| Compound | Symmetry | Case | Functional | Energy of formation [eV per atom] | observed |
|---|---|---|---|---|---|
| YTh2 | P-3m1, trigonal | - | r²SCAN+D4 | 0.05 | - |
| Hf4Ni15Al | P4/mmm | - | r²SCAN+rVV10 | -0.48 | - |
| TaNbC2 | R-3m, rhombohedral | - | r²SCAN+rVV10 | -0.70 | - |
| IrVSb4C6O6F26 | P1, triclinic | - | r²SCAN+rVV10 | -1.97 | - |
| CeScSi | I4/mmm, tetragonal | - | r²SCAN | -0.65 | - |
| Zn4MnS5 | P3m1, trigonal | - | r²SCAN+rVV10 | -0.99 | - |
| W3P | I-42m, tetragonal | - | r²SCAN | -0.11 | - |
| Y4MgAg3 | Pmmm, orthorhombic | - | r²SCAN | -0.26 | - |
| Hf4In2CN | P-3m1, trigonal | - | r²SCAN | -0.97 | - |
| A-type Ce2O3 | - | - | r²SCAN | -3.63 | formation enthalpy -3.7372 eV/atom (A-type hexagonal) |
| Ta4MoC4 | I4/m, tetragonal | - | PBEsol | -0.63 | - |
| TiTa2B2 | P4/mbm, tetragonal | - | r²SCAN | -0.73 | - |
| Ag8In8Te15Cl | C2, monoclinic | - | HSEsol | -0.36 | - |
| La5Al2 | Ibam, orthorhombic | - | r²SCAN | -0.25 | - |
| Sr7CrSn8F48 | I4/mmm, tetragonal | - | r²SCAN0 | -3.33 | - |
| Mg2IrAl | F-43m | - | r²SCAN | -0.44 | - |
| Mg18Zn8WO27 | R-3m, rhombohedral | - | r²SCAN | -2.41 | - |
| Ti5Ge3 | P63/mcm, hexagonal | - | PBEsol | -0.77 | formation enthalpy -558 kJ/mol, or -0.723 eV per atom (give or take 0.052, by the third law with an estimated entropy, at 298 K, by Knudsen effusion mass spectrometry) |
| Al2SeO6 | Pnnm, orthorhombic | - | r²SCAN | -2.08 | - |
| KMg3Ga8 | P3m1, trigonal | without spin polarization | r²SCAN | -0.06 | - |
| Tl2SnSeS2 | C2/m, monoclinic | - | r²SCAN | -0.50 | - |
| Sr7Ag8Be(AsO4)8 | P1, triclinic | - | HSE06 | -1.68 | - |
| Ga3SiCN3 | Pmn21, orthorhombic | - | r²SCAN | -0.56 | - |
| MgZrN2 | I41/amd, tetragonal | - | LDA | -1.70 | - |